| Crystal | Symmetry | Case | Method | Remark | Work function φ [eV] | expt. |
|---|---|---|---|---|---|---|
| Ta2Co | I4/mcm | (100) surface, 12.1 Å film | r²SCAN+rVV10 | - | 3.7 | - |
| YScIrNi | F-43m | (110) facet, 9.2 Å film | DFT (PBEsol) | - | 3.5 | - |
| TiMn2Ga5 | I4/mmm | (100) surface, 7.6 Å film | DFT (PBEsol) | - | 4.5 | - |
| TeSeF | P-1 | sheet, 2 layers | rVV10 | doubtful | 5.6 | - |
| BaIr2Sn2 | I4/mmm | (100) facet, 4.4 Å film | DFT (r2SCAN) | - | 3.8 | - |
| BaCu | R-3m | (11-20) facet, 8.7 Å film | DFT (PBEsol) | - | 2.6 | BaCu (P63/mmc): work function = 2.5 eV |
| ScHfIr2 | - | (100)-oriented film, about 9 Å thick ({110} on the underlying cubic axes), with Cu for the outermost Ir | hybrid DFT (HSE06) | - | 3.5 | - |
| ZrNbO4 | C2/m | (001) facet, 12.8 Å film | DFT (r2SCAN) | doubtful: a missing or small moment may come from starting with too little spin, or none | 2.3 | - |
| YZrB4 | P6/mmm | (11-20) facet, 6.4 Å film | DFT (r2SCAN) | - | 3.5 | - |
| Mg3Hf2TiN6 | - | (100)-oriented film, about 13 Å thick (on the ordered crystal's own axes), with Mn for the outermost Mg | DFT (PBEsol) | - | 3.3 | - |
| TbIr2B2 | Fddd | (100) surface, 8.7 Å film | DFT (PBEsol) | - | 4.1 | - |
| CaPtGa2 | Cmcm | (001) facet, 6.9 Å film | DFT (PBEsol) | - | 3.9 | - |
| ZrB2 | - | (10-11)-oriented film, about 13 Å thick, with Ti for the outermost Zr | v2-sregTM | - | 4.7 | - |
| GdPdAl | - | (10-10)-oriented film, about 12 Å thick, with Y for the outermost Gd | hybrid DFT (HSE06) | - | 3.0 | - |
| YCu4 | I4/mmm | (001) facet, 8.9 Å film | DFT-LDA | - | 3.8 | - |
| TiVCoAl | F-43m | (110) facet, 6.3 Å film | r²SCAN+rVV10 | doubtful | 4.5 | - |
| RuRh4Pt4 | I4/mmm | (100) surface, 12.2 Å film | DFT (r2SCAN) | - | 4.8 | - |
| Sc2ZrO | Cmmm | (100) facet, 9.5 Å film | DFT-LDA | - | 3.7 | - |
| VCo3Ga2 | P4/mmm | (110) facet, 7.6 Å film | DFT (r2SCAN) | doubtful: the cells may be in different spin or electronic states, so their differences needn't come from the stated change | 4.7 | - |
| NbRh2Zn | I4/mmm | (100) surface, 8.1 Å film | DFT-LDA | - | 4.8 | - |
| Pd2Au2Bi | P4/mbm | (100) facet, 14.5 Å film | DFT (r2SCAN) | - | 4.8 | - |
| ordered Hf0.2Ti0.8C | I4/mmm | (110) facet, 4.4 Å film | r²SCAN+rVV10 | - | 3.6 | - |
| In6GaSn2 | C2/m | (001) facet, 10.1 Å film | DFT-LDA | doubtful | 4.0 | - |
| WNi8 | I4/mmm | (001) facet, 3.5 Å film | DFT (PBEsol) | - | 5.1 | - |